Calculated properties

PBEsol run on Zn2SeTe [R3m], (0001)-plane biaxial strain: +1% finished: strain component in the direction normal to (0001) = -0.627 %
GW (G0W0 from PBE) run on Cu2Al2S3Se [C2] finished: calculated band gap Eg = 2.28 eV
HSE06@PBE run on cubic CsPbF3 [Pm-3m], +1.5% biaxial strain in the (001) plane, other dimensions held finished: calculated direct gap Eg,dir = 3.786 eV
PBEsol run on LiMgPt4 [P-6], +3.6% biaxial strain in the (0001) plane finished: D(E) averaged from about 0.2 eV below to about 0.2 eV above EF = 0.538 states/eV per atom, strain energy Es = 37.93 meV/atom, direction-averaged in-plane stress σip (positive for tension) = 10.48 GPa
LDA run on AlW3C2 [P6_3/mmc], -0.8% uniaxial deformation along [0001] finished: D(E) averaged from about 0.4 eV below to about 0.4 eV above EF = 0.646 states/eV per atom
PBE run on SnHfSe4 [I-4] finished: enthalpy of formation = -0.64 eV/atom
PBE run on InGaO3 [P63/mmc], +0.8% biaxial strain in the (0001) plane finished: calculated band gap Eg = 1.23 eV; vs experiment: unstrained InGaO3 (β-Ga2O3 type, C2/m): band gap 3.3 eV (approximate)
PBE run on delafossite copper scandium oxide [R-3m] finished: mean atomic volume = 13.1 Å3/atom; vs experiment: volume 12.75 Å³/atom (diffraction)